Benchmark for C8H8OS2 (P-1)

Volume: calculated: r2SCAN+D3(BJ)-ATM 10.34 Å³/atom; rVV10 10.21 Å³/atom; r2SCAN+D3(BJ) 10.19 Å³/atom; r2SCAN+rVV10 10.09 Å³/atom; HSE06+D3 10.57 Å³/atom | lab: 10.56 Å³/atom (123 K, diffraction)